LaF3 [P-3m1], at 12 GPa by PET-OMat-S+D3(BJ) (machine-learned potential) => volume 15.4 Å³/atom; vs experiment: LaF3 (P-3c1) at ambient pressure: volume 13.69 Å³/atom (diffraction)
BaSn3O4 [Cm] by rev-vdW-DF2 => volume 18.5 Å³/atom
Nb2CN [Cmmm] by PET-MAD-S 1.6 (machine-learned potential) => volume 11.2 Å³/atom
LaRu2P2 [I4/mmm], -2.4% biaxial strain in the (110) plane by CHGNet 0.3.0 (machine-learned potential) => volume 17.5 Å³/atom